When oxygen-site phosphorus (P$_\text{O}$) (2-fold site) in BiHf$_{2}$NaO$_{6}$ in R3 (1 out of 18) is calculated with DD-r2SCANH (remark: doubtful: differences from other cells or methods may come from unequal k-meshes, smearings or other settings), the maximum atom-resolved spin moment is 0.382 Bohr magnetons.
We ran vdW-DF2 on Ca$_{3}$NaO$_{6}$Ru in R$\bar{3}$c (remark: not the ground state) and found that its maximum atom-resolved spin moment is 1.917 Bohr magnetons.
When silicon-site niobium (Nb$_\text{Si}$) in HP-clinoenstatite MgO$_{3}$Si (1 out of 8) is calculated with DFT (PBEsol) (remark: doubtful: two programs disagree under PBEsol), the maximum atom-resolved spin moment is 0.415 Bohr magnetons.
When the (001) surface of EuSnF7 in P21 (8.1 Å film) is calculated with DFT (PBEsol), the maximum atom-resolved spin moment is 5.878 Bohr magnetons.
When BaCoO$_{8}$SSe in Cm is calculated with B3PW91, the maximum atom-resolved spin moment is 2.732 Bohr magnetons and the median energy of optical excitations is 14.34 eV.
We ran DFT (PBEsol) on CoHfF6 in R-3 and found that its maximum atom-resolved spin moment is 2.652 Bohr magnetons.
When Fe$_{4}$NiPd$_{4}$(001) in I4/mmm (film thickness 3.6 Å) is calculated with HISS, the maximum atom-resolved spin moment is 3.496 Bohr magnetons.
When BaCaRu3O10 in Cm is calculated with HSE06 hybrid DFT (remark: doubtful), the maximum atom-resolved spin moment is 1.366 Bohr magnetons.
We ran rVV10 on iodine-site tellurium (Te$_\text{I}$) in CaI$_{2}$ in R$\bar{3}$m (1 out of 24) (remark: doubtful: differences from other cells or methods may come from unequal k-meshes, smearings or other settings) and found that its maximum atom-resolved spin moment is 0.532 Bohr magnetons.
We ran r2SCAN+rVV10 on a neutral missing titanium atom (V$_\text{Ti}$) (6-fold site) in AlBaO$_{6}$Ti$_{2}$ in Cm (30-atom simulation cell) (remark: doubtful: the cell, or its vacuum, may be too small for this result) and found that its maximum atom-resolved spin moment is 0.465 Bohr magnetons.
When Ba$_{3}$Cu$_{2}$O$_{14}$Si$_{4}$Sr in Cm is calculated with AM05+U, the maximum atom-resolved spin moment is 0.768 Bohr magnetons.
We ran r2SCAN+rVV10 on a sheet of Te$_{4}$VZr in P2/m (N = 2 layers) and found that its maximum atom-resolved spin moment is 1.816 Bohr magnetons.
We ran HSE06 hybrid DFT on CeS$_{6}$Y$_{3}$ in P2$_{1}$/m and found that its maximum atom-resolved spin moment is 0.973 Bohr magnetons.
We ran HSE12s on the (100) surface of GdVO4 in I41/amd (3.6 Å film) and found that its maximum atom-resolved spin moment is 6.950 Bohr magnetons.
We ran r2SCAN meta-GGA on the (110) surface of K2PuCl6 in C2/m (11.7 Å film) (remark: doubtful: the cells may be in different spin or electronic states, so their differences needn't come from the stated change) and found that its maximum atom-resolved spin moment is 4.332 Bohr magnetons.
When a neutral missing gallium atom (V$_\text{Ga}$) (site 4 of 5) in AlGa$_{5}$In$_{2}$P$_{8}$ in P3m1 (48-atom simulation cell) is calculated with r2SCAN meta-GGA, the maximum atom-resolved spin moment is 0.418 Bohr magnetons.
We ran optPBE-vdW on Ca3CoRhO6 in R-3c and found that its maximum atom-resolved spin moment is 2.687 Bohr magnetons. In the lab, Ca3CoRhO6 (R-3c) shows an ordered moment of 3.7 μB (for Co, along c, ordered trigonal prismatic Co site, neutron diffraction).
We ran HSE06 hybrid DFT on the (001) surface of NaRhF6 in Fm-3m (12.5 Å film) and found that its maximum atom-resolved spin moment is 1.200 Bohr magnetons.
When the (10-11) surface of hexagonal Gd2O2S in P-3m1 (11.8 Å film) is calculated with r2SCAN meta-GGA, the maximum atom-resolved spin moment is 6.923 Bohr magnetons.
When NiSeO3 in Pnma is calculated with DFT (PBEsol) (remark: not the ground state), the maximum atom-resolved spin moment is 1.580 Bohr magnetons. When it is measured, the ordered moment is 2.11 μB (perovskite, for Ni, 2.3 K, neutron powder diffraction).
We ran r2SCAN meta-GGA on In$_{2}$O$_{6}$VZn in P1 and found that its maximum atom-resolved spin moment is 0.817 Bohr magnetons.
When Cl$_{3}$MnTl in Pnma is calculated with PBEsol+SOC, the maximum atom-resolved spin moment is 4.439 Bohr magnetons and the magnitude of the largest atomic orbital magnetic moment is 0.003 Bohr magnetons. In experiments on Cl3MnTl (phase not stated), the ordered moment is 4.7 μB (for Mn, 77 K).
We ran r2SCAN+rVV10 on triclinic CuO$_{4}$W (remark: not the ground state) and found that its maximum atom-resolved spin moment is 0.707 Bohr magnetons. In experiments on it, the ordered moment is 0.67 μB (for Cu).
We ran r2SCAN meta-GGA on cobalt-site iridium (Ir$_\text{Co}$) in CoPt$_{7}$ in Fm$\bar{3}$m (1 out of 4) and found that its maximum atom-resolved spin moment is 2.352 Bohr magnetons.